First-principles data

[r2SCAN+rVV10] PbCN2 in R3: magnetization M = 0.00 Bohr magnetons per atom
[r2SCAN meta-GGA] Pd2TmSi in Pnma: volume per atom = 17.0 Å^3/atom
[r2SCAN meta-GGA] LiRbSi2O5 in P21/c: calculated Eg = 5.56 eV
[r2SCAN meta-GGA] LiCo4O8 in F-43m: magnetization M = 0.23 Bohr magnetons per atom
[the free ion's multiplets] Ga2Hg2Sm in I4/mmm: effective magnetic moment of the free f ion at 300 K = 1.6 μ_B
[r2SCAN+D4] NbI2Cl in P-1: magnetization M = 0.00 Bohr magnetons per atom
[DFT (PBE)] CrLaSb3 in Pbcm: max. atomic moment = 2.64 μ_B, μ0M = 0.00 T, absolute spin polarisation at the Fermi level = 0.0 %, FM stabilisation energy against the most favourable competing order = -25 meV per magnetic atom; vs measured: ordered moment = 1.61 μB (single crystal, for Cr, 2 K, SQUID magnetometry), saturation moment per atom = 0.324 μB (single crystal, SQUID magnetization)
[r2SCAN meta-GGA] SnV5B2 in I4/mcm: magnetization M = 0.00 Bohr magnetons per atom